First-principles data

DFT-r2SCAN gives Cs2RbMgBr5 (Immm) a r2SCAN band gap without spin-orbit coupling of 4.40 eV.

DFT-r2SCAN gives Cs3B3Se10 (#2) a r2SCAN band gap without spin-orbit coupling of 2.07 eV.

DFT-r2SCAN predicts that erlichmanite (OsS2) has a r2SCAN band gap without spin-orbit coupling of 0.15 eV. Measurements on OsS2 (Pa-3) find an optical gap of 2.0 eV (300 K, direct).

DFT-r2SCAN gives K2PbO3 (#62) a r2SCAN band gap without spin-orbit coupling of 1.82 eV.

DFT-r2SCAN gives K3GaF6 (#14) a r2SCAN band gap without spin-orbit coupling of 7.11 eV.

DFT-r2SCAN gives C10H16B2Cl6P2 (#36) a r2SCAN band gap without spin-orbit coupling of 4.31 eV.

DFT-r2SCAN predicts that Mg2PdF8 (#12) has a r2SCAN band gap without spin-orbit coupling of 2.39 eV.

DFT-r2SCAN predicts that KCeON (#160) has a r2SCAN band gap without spin-orbit coupling of 1.78 eV.

DFT-r2SCAN predicts that 4H-SnS2 has a r2SCAN band gap without spin-orbit coupling of 1.59 eV. As measured, SnS2 (P63mc) has a band gap of 2.22 eV (4-layer polytype, optical absorption).

DFT-r2SCAN gives Ba2Mg(OH)6 (#14) a r2SCAN band gap without spin-orbit coupling of 5.43 eV.

DFT-r2SCAN gives C13H18N6O (P-1) a r2SCAN band gap without spin-orbit coupling of 3.08 eV.

DFT-r2SCAN predicts that Ba3As2S8 (#164) has a r2SCAN band gap without spin-orbit coupling of 1.48 eV.

DFT-r2SCAN gives C2H7N5O4 (#14) a r2SCAN band gap without spin-orbit coupling of 2.71 eV.

DFT-r2SCAN gives RbLi2SbS4 (#121) a r2SCAN band gap without spin-orbit coupling of 2.57 eV.

DFT-r2SCAN gives C9H18B10 (#2) a r2SCAN band gap without spin-orbit coupling of 3.71 eV.

DFT-r2SCAN predicts that Na2Ga2SeS2 (#12) has a r2SCAN band gap without spin-orbit coupling of 2.21 eV.